DFT results

orthorhombic FePO4 in Cmcm by r2SCAN+U (remark: without LO-TO splitting) → top optical phonon 1140 cm-1
tetragonal MgCdGa4S8 in P-4 by r2SCANh (remark: without LO-TO splitting) → top optical phonon 395 cm-1
monoclinic Sr3CaN2Cl2 in Cm by r2SCAN (remark: without LO-TO splitting) → top optical phonon 438 cm-1
tetragonal TaMo2O6 in P42/mnm by HSE06 (remark: without LO-TO splitting) → top optical phonon 823 cm-1
CaHoV2O6 in Pc by r2SCAN+U (remark: without LO-TO splitting) → top optical phonon 661 cm-1
SrLaZnRuO6 in Pc by r2SCAN (remark: without LO-TO splitting) → top optical phonon 709 cm-1
cubic Ba2YNbO6 in Fm-3m by r2SCANh (remark: without LO-TO splitting) → top optical phonon 821 cm-1; vs experiment: highest zone-centre phonon = 806 cm⁻¹ (powder, Raman)
cubic ordered CdTe0.25Se0.75 in P-43m by B3LYP (remark: without LO-TO splitting) → top optical phonon 160 cm-1
Rb2BaO2 in P21/c by PBE0 (remark: without LO-TO splitting) → top optical phonon 436 cm-1
hexagonal LuZn3N3 in P63/mmc by HSE06 (remark: without LO-TO splitting) → top optical phonon 621 cm-1
crednerite (CuMnO2) by r2SCAN (remark: without LO-TO splitting) → top optical phonon 683 cm-1; vs experiment: highest zone-centre phonon = 679 cm⁻¹ (powder, Raman scattering at room temperature)
pyrochlore Y2Ge2O7 in Fd-3m by r2SCAN (remark: without LO-TO splitting) → top optical phonon 753 cm-1